Calculated properties

- Ti2N (P-3m1): GGA-PBEsol formation energy from the elements -1.41 eV/atom; vs experiment: Ti2N (P42/mnm): formation enthalpy = -397.4 kJ/mol (handbook value quoted as experimental)